{"compound": "Rb2FeGe2O6", "space_group": "C2221", "method": "DFT (r2SCAN)", "largest spin moment on one atom [μB]": 3.590}
{"compound": "hexagonal close-packed magnesium", "system": "+2% (0001) biaxial strain", "method": "PW91", "volume [Å³ per atom]": 23.6, "lab value": "unstrained Mg (P63/mmc): volume = 23.79 Å³/atom (diffraction)"}
{"compound": "LaPO4 (lanthanum phosphate)", "space_group": "Cmcm, #63", "method": "DFT (LDA)", "volume [Å³ per atom]": 11.2, "lab value": "LaPO4 (P21/c): volume = 12.66 Å³/atom (diffraction)"}
{"compound": "Nb3NiSi4", "space_group": "Pm", "method": "DFT (PBE)", "remark": "doubtful: it includes the strain energy of another functional's geometry", "formation energy [eV per atom]": -0.42}